DFT results

HgMgK2Br6 (P4/mmm), at 4.5 GPa; MACE-MPA-0 (machine-learned potential); volume 29.4 Å³ per atom
SnCdSb2 (R3m), uniaxial [1-100] strain of -0.75%; MACE-MPA-0 (machine-learned potential); volume 35.9 Å³ per atom
ZnCaSeTe (R3m); PET-MAD-S 1.6 (machine-learned potential); volume 25.2 Å³ per atom
HfSiO4 (F-43m); PBEsol+U; volume 22.8 Å³ per atom [experiment: HfSiO4 (I41/amd): volume = 10.73 Å³/atom (diffraction)]
Mn (Fm-3m), relaxed from fcc; MACE-MPA-0 (machine-learned potential); volume 11.3 Å³ per atom [experiment: Mn (I-43m): volume = 12.20 Å³/atom (diffraction)]
GaCuS2 (P3m1), (0001) biaxial strain, ε = -3%; DFT-PBEsol; volume 17.7 Å³ per atom [experiment: unstrained GaCuS2 (I-42d): volume = 18.72 Å³/atom (diffraction)]
MoTaN2 (P-6m2), at 6 GPa; CHGNet 0.3.0 (machine-learned potential); volume 10.4 Å³ per atom
Al3Co (P4/mmm), uniaxial [100] strain of +1.2%; PET-OMat-S (machine-learned potential); volume 14.3 Å³ per atom
VAsBr (Cmmm), at 3 GPa; DFT-PBEsol; volume 19.9 Å³ per atom
VTiN2 (Pmm2), (010) biaxial strain, ε = +1%; DFT-PBEsol; volume 9.1 Å³ per atom
SnGe3S4 (Pm); DFT (LDA); volume 20.3 Å³ per atom
RuZrSr2O6 (P4/mmm), at 10 GPa; DFT (r2SCAN); volume 12.6 Å³ per atom
WS3 (P4/nmm); DFT-PBE; volume 33.0 Å³ per atom
SnPbSTe (Cm); MACE-MPA-0 (machine-learned potential); volume 30.6 Å³ per atom
PbAg2GeS4 (Aem2); PET-MAD-S 1.6 (machine-learned potential); volume 24.8 Å³ per atom
GaAl2In3Cu6O12 (P-31m), (0001) biaxial strain, ε = +2%; DFT-PBE; volume 12.7 Å³ per atom